compound  space group  case  theory  remark  result  experimental value
neptunium disilicide  C2/c  uniaxial strain ∥ [010]: +3.6%  MACE-MPA-0 (machine-learned potential)  -  elastic strain energy 12.21 meV atom⁻¹; uniaxial stress (+ tensile, − compressive) 5.704 GPa  -
TiSe2  R-3m  at 8 GPa  PBEsol+DMFT  -  calculated E_g 0.00 eV  TiSe2 (P-3m1) at ambient pressure: band gap = 0.07 eV
Y₂Ir₂Co  Immm  at a pressure of 15 GPa  BLYP  -  net spin moment 0.17 μB per atom  -
W₃TaSe₈  P6̄m2  -  HSE06+D3(BJ)  -  density of states within about 0.4 eV of the Fermi energy 0.150 states/eV per atom  -
Cu₂CdSiTe₄  Aem2  -  DFT-LDA  doubtful: it includes the strain energy of another functional's geometry  E − E(I4̄2m ordering) 23.83 meV atom⁻¹  -
yttrium fluoride  Pmmn  -  HSE06+BSE  -  E_B of the lowest-lying direct exciton 1.311 eV; lowest bright exciton energy 7.926 eV; n_BSE(589 nm) 1.673  YF3 (Pnma): refractive index = 1.46 (at 2500 nm)
HfAlS₂  R3̄m  -  r²SCAN  -  theoretical density 5.370 g/cm^3; mean nearest-neighbor separation 2.499 Å; unit-cell parameter a 3.452 Å; unit-cell edge length c 24.23 Å; mean distance d_avg of the 2 nearest atoms from the Al site 2.491 Å  -
RbCdInI₄Br₂  C2  -  HSE  -  average volume per atom 43.3 A^3/atom  -